{"formula": "ordered Sr4As2.5P0.5", "sg": "I-4", "xc": "r2SCAN+rVV10", "average volume per atom [Å³/atom]": 29}
{"formula": "SC16 cuprous chloride", "xc": "r2SCAN meta-GGA", "average volume per atom [Å³/atom]": 17, "measured": "CuCl (P63mc): volume = 21.25 Å³/atom (diffraction)"}
{"formula": "hafnium niobium nitride (HfNbN2)", "sg": "Pbcm", "xc": "r2SCAN meta-GGA", "average volume per atom [Å³/atom]": 11}
{"formula": "thallium chromium fluoride (Tl3CrF6)", "sg": "P21/c", "xc": "r2SCAN+U", "average volume per atom [Å³/atom]": 18}